First-principles data

GGA-PBEsol run on NiAs-type vanadium monophosphide (No. 194) finished: volume = 12.9 Å^3/atom [lab value: volume 13.62 Å³/atom (diffraction)]